Calculated properties

Formula, Space group, Case, Theory, Remark, Mean atomic volume [Å³ per atom], measured
L10 PtZn, -, at 2.5 GPa, r2SCAN meta-GGA, -, 14, PtZn (P4/mmm) at ambient pressure: volume = 14.40 Å³/atom (diffraction)
trigonal Al₂GaN₃, P3̄m1, -, PET-MAD-S 1.6 (machine-learned potential), -, 9, -
trigonal As₂B₃Sb, P3m1, -, SevenNet-l3i5 (machine-learned potential), -, 15, -
tetragonal AlAs₂NSb₂, I4̄m2, -, PET-MAD-S 1.6 (machine-learned potential), doubtful: it relaxed to a cell whose proportions differ from the given one's by over 8%, 23, -
hcp Li, -, under uniaxial strain of +3% in the [0001] direction, r2SCAN meta-GGA, -, 22, "unstrained Li (P63/mmc): volume = 21.34 Å³/atom (78 K, diffraction)"
diamond-cubic Ge, Fd-3m, at 3 GPa, GFN1-xTB (tight binding), -, 23, "Ge (Fd-3m) at ambient pressure: volume = 22.63 Å³/atom (298 K, diffraction)"
B1 MgO, -, +2% (110) biaxial strain, vdW-DF, -, 10, "unstrained MgO (Fm-3m): volume = 9.34 Å³/atom (300 K, diffraction)"
cubic NbTa₃, Fm3̄m, -, DFT (PBE), -, 18, -
tetragonal AlNaSi, P4/nmm, -2% (001) biaxial strain, PBE+D3(BJ), -, 19, unstrained AlNaSi (P4/nmm): volume = 21.03 Å³/atom (diffraction)
trigonal Al₂N₃Sc, P3̄m1, -, DFT (PBEsol), -, 9, -
tetragonal AsMgNa, P4/nmm, +2% (001) biaxial strain, PET-OMat-S (machine-learned potential), -, 24, unstrained AsMgNa (P4/nmm): volume = 23.18 Å³/atom (diffraction)
bcc Ta, -, +0.5% (001) biaxial strain, DFT (PBEsol), -, 18, unstrained Ta (Im-3m): volume = 18.01 Å³/atom (diffraction)
AlB2-type B₂Ta, P6/mmm, -, rSCAN, -, 9, volume = 8.81 Å³/atom (diffraction)
zinc-blende GaAs, F-43m, -, GFN1-xTB (tight binding), -, 24, volume = 22.59 Å³/atom (diffraction)
NbRu3Al2, P-3m1, -, PET-OMAD-S (machine-learned potential), -, 14, -
hexagonal SiW, P6̄m2, -, DFT (PBEsol), -, 15, -
NaCl-type INa, -, -, r²SCAN+D4, -, 33, volume = 33.90 Å³/atom (diffraction)
tetragonal BaClI, P4/nmm, -, DFT (PBE), -, 37, -
orthorhombic N₂TaV, Imm2, -, r2SCAN meta-GGA, -, 10, -
hexagonal La2O3, P-3m1, -, DFT (PBEsol), -, 16, La2O3 (Ia-3): volume = 18.62 Å³/atom (diffraction)
kotulskite (PdTe), -, at 3 GPa, PET-OMAD-S (machine-learned potential), -, 21, PdTe (P63/mmc) at ambient pressure: volume = 21.17 Å³/atom (diffraction)
cubic PtTi₃, Pm3̄n, -, DFT (PBEsol), -, 15, volume = 15.91 Å³/atom (diffraction)
trigonal Ag₂CuTi, P3m1, -, EAM (force field), -, 16, -
B3 AlAs, -, under uniaxial strain of +2.25% in the [111] direction, LAK, -, 24, unstrained AlAs (F-43m): volume = 22.67 Å³/atom (diffraction)
CsCl-type RuTi, -, -, r2SCAN meta-GGA, -, 14, volume = 14.42 Å³/atom (diffraction)
beta1-NiZn, -, -, DFT (PBEsol), -, 11, volume = 12.19 Å³/atom (diffraction)
cubic BP, -, under uniaxial strain of +1% in the [111] direction, GFN1-xTB (tight binding), -, 12, unstrained BP (F-43m): volume = 11.77 Å³/atom (diffraction)
cubic Li₂NaSb, Fm3̄m, -, r2SCAN meta-GGA, -, 20, -
B1 BaTe, -, -, PBE+D3(BJ), -, 42, volume = 42.62 Å³/atom (diffraction)
hexagonal diamond Si, -, under uniaxial strain of +1.5% in the [112̄0] direction, MACE-MPA-0 (machine-learned potential), -, 21, "unstrained Si (Fd-3m): volume = 20.02 Å³/atom (300 K, diffraction)"
Zr3TiNi4Sn4, P-43m, -, PET-OMAD-S (machine-learned potential), -, 18, -
AlB2-type NbB2, P6/mmm, -1% biaxial strain in the (11-20) plane, DFT (PBE), -, 9, -